With DFT-PBEsol, we obtain for ordered Hf0.5Ti0.5O2 [P2/c] an E_form of -3.39 eV atom⁻¹. In the lab, HfTiO4 (orthorhombic alpha-PbO2 type, disordered, Pbcn) shows a formation enthalpy of -2034 kJ/mol (powder, 298 K, oxide-melt solution calorimetry with tabulated oxide enthalpies).
Calculations on In3Ga2AlAs6 [P-4m2] with DFT (LDA) (remark: doubtful: it includes the strain energy of another functional's geometry) yield an E_form of -0.28 eV atom⁻¹.
Calculations on TaSbSe5 [Pm] with DFT-PBE yield an E_form of -0.28 eV atom⁻¹.
Calculations on HfGe [Fm-3m] with DFT-PBE yield an E_form of -0.60 eV atom⁻¹.
With PET-OMAD-S (machine-learned potential), we obtain for Ga3Al2AsSb4 [Imm2] an E_form of -0.15 eV atom⁻¹.
Calculations on Ge4InBi3Te10 [Pm] with DFT-r2SCAN (remark: doubtful) yield an E_form of -0.13 eV atom⁻¹.
Calculations on Fe4Co3Ni [P4/mmm] with DFT-PBEsol (remark: doubtful: it includes the strain energy of another functional's geometry) yield an E_form of 0.01 eV atom⁻¹.
With DFT-PBE, we obtain for Sr3VP3 [Cmce] an E_form of -0.94 eV atom⁻¹.
Calculations on Ge2ZrTiO6 [P4mm] with SevenNet-0 (machine-learned potential) yield an E_form of -2.24 eV atom⁻¹.
Calculations on YTi2S4I [P4/mmm] with SevenNet-l3i5 (machine-learned potential) yield an E_form of -1.35 eV atom⁻¹.
Calculations on ordered ReS1.5Se0.5 [P3m1] with PBE+D3(BJ) yield an E_form of -0.33 eV atom⁻¹.
Calculations on CsNa3Mn2F12 [P-4m2] with PBE+U yield an E_form of -2.79 eV atom⁻¹.
Calculations on ordered Sn0.75Si0.25O2 [P2/m] with DFT-r2SCAN yield an E_form of -2.05 eV atom⁻¹.
With DFT-PBE, we obtain for PbSi3Ge4 [Pm] an E_form of 0.17 eV atom⁻¹.
With LAK, we obtain for Sr2HfPbO6 [C2/m] (remark: doubtful: it includes the strain energy of another functional's geometry) an E_form of -2.86 eV atom⁻¹.
With rev-vdW-DF2, we obtain for TiMoSeTe3 [P3m1] an E_form of -0.54 eV atom⁻¹.